DFT results

Compound  Space group  Case  Functional  Computed band gap [eV]  measured
ordered Hf₀.₅Zr₀.₅MoN₂  P6̄m2, no. 187  (0001) plane strained biaxially by +2%, remaining dimensions unchanged  PBE  0.00  -
HfSi₂O₆  C222, no. 21  under 3 GPa  HSE06  6.71  -
TiVGe2  R-3m  -  LAK  0.00  -
ordered Cd₀.₈Hg₀.₂S  I4̄m2, no. 119  shear strain of +3% between the [100] and [001] directions  PBE  0.62  -
ordered Ba₀.₅Sr₀.₅HfO₃  P4/mmm, no. 123  -  LDA  3.57  -
Mg₂AsI  R3m, no. 160  biaxial ε∥ = -3%, (0001) plane  HSE06@PBE  1.53  -
NaLaSn₂O₆  Imm2, no. 44  -  HSE06@PBE  3.73  -
6H-ZnSe  -  -  PBE  1.15  ZnSe (F-43m): band gap 2.8 eV (bulk)
MnNi₂O₃  P3̄m1, no. 164  -  LDA  0.00  -
CdI2-type HfS₂  -  -  HSE06@PBE  1.73  band gap 1.96 eV
antifluorite Mg₂Si  -  -  HSEsol  0.52  band gap 0.77 eV (antifluorite, 0 K, indirect)
CdI2-type MgBr₂  P3̄m1, no. 164  biaxial ε∥ = -1%, (0001) plane  HSE06@PBE  5.70  unstrained MgBr2 (P-3m1): band gap 8.2 eV
ordered Hf₀.₅Zr₀.₅N  P6̄m2, no. 187  biaxial ε∥ = -1%, (0001) plane  rSCAN  0.00  -
In₂Hf₂O₇  C2/m, no. 12  same cell size and shape as In₂Ge₂O₇  HSE06@PBE  3.83  -
In₃BP₄  P4̄3m, no. 215  under 0.5 GPa  HSE06@PBE  1.10  -
Al2PSb  R3m  -  LDA  0.23  -
ordered In₀.₅Ga₀.₅AlO₃  R3, no. 146  -1.6% uniaxial deformation along [0001]  HSE06@PBE  4.67  -
β-Ge₃N₄  P6₃/m, no. 176  biaxial ε∥ = +2%, (0001) plane  HSE06@PBE  3.08  -
T2-Ta5B2Si  I4/mcm  -  LDA  0.00  -
WMoSSe3  P3m1  +1% uniaxial strain along [11-20]  B3LYP  1.58  -
Ag₂Nb₂O₃Se₃  R3, no. 146  under 16 GPa  TPSS  0.00  -
BiNiO₃  R3c, no. 161  biaxial ε∥ = +1%, (0001) plane  PW91  0.00  unstrained BiNiO3 (triclinic distorted perovskite, P-1): band gap 1.1 eV (powder, soft X-ray emission and absorption)
SrCdSi₃  I4mm, no. 107  -  LDA+SOC  0.00  -
CrB-type CaSi  -  -2% uniaxial deformation along [010]  r2SCAN  0.00  -
KEuHfWO₆  F4̄3m, no. 216  under 3 GPa  PBEsol  0.00  -
ordered Ta₀.₇₅Nb₀.₂₅NO  Cm, no. 8  biaxial ε∥ = +1%, (001) plane  HSE06@PBE  3.37  -
ordered Ga₀.₈In₀.₂N  R3̄m, no. 166  biaxial ε∥ = +1%, (0001) plane  r2SCAN  0.91  Ga0.8In0.2N (alloy, P63mc): band gap 2.66 eV (film, 45 nm, band-edge photoluminescence peak)
ordered Sn₁.₅Ge₀.₅SiN₄  Pm, no. 6  -  PBE0@PBE  3.25  -
CoFe  Cmmm, no. 65  -0.5% uniaxial deformation along [001]  PBE  0.00  unstrained CoFe (phase not stated): band gap 0 eV (metallic, no gap)
InGa5AsSb5  Cm  -  TPSS  0.00  -
TaTiRu₂Co₂  Imm2, no. 44  -  rev-vdW-DF2  0.00  -
TiCoBi  F4̄3m, no. 216  -  mBJ  0.84  -